crystal	space group	case	method	volume [Å³/atom]	expt.
FeO<sub>5</sub>S	#85	-	r2SCAN+U	10.7	-
CoIrOs<sub>2</sub>Re<sub>4</sub>	#38	-	r²SCAN	13.9	-
MnC3S	C2/m	-	r2SCAN+rVV10	14.8	-
AuRbTe<sub>2</sub>	#127	-	r2SCAN+rVV10	34.7	-
B<sub>2</sub>MnRe<sub>5</sub>	#38	spin polarisation off	r²SCAN	11.8	-
ORb<sub>2</sub>	#14	-	r2SCAN+rVV10	24.9	ORb2 (Fm-3m): volume = 25.52 Å³/atom (diffraction)
Tl2MnPdF6	I4/mmm	-	r2SCAN+U	16.3	-
RbTiTe2	R3m	-	r²SCAN	32.6	-
AlGeLiNi	#139	-	r²SCAN	12.9	-
Y2FeBr2	R-3m	no spin	r2SCAN+rVV10	25.5	-
AuCaSi	#187	spin polarisation off	r²SCAN	21.8	-
PtI2	P41212	-	r2SCAN+rVV10	32.5	-
Ca<sub>3</sub>NpSi<sub>4</sub>	#25	-	r²SCAN	23.4	-
CrLi<sub>2</sub>O<sub>4</sub>Si	#112	-	r2SCAN+U	9.9	-
CrI<sub>4</sub>K<sub>2</sub>	#139	-	r²SCAN	43.6	-
CKMn<sub>2</sub>N<sub>3</sub>	#123	-	r²SCAN	13.1	-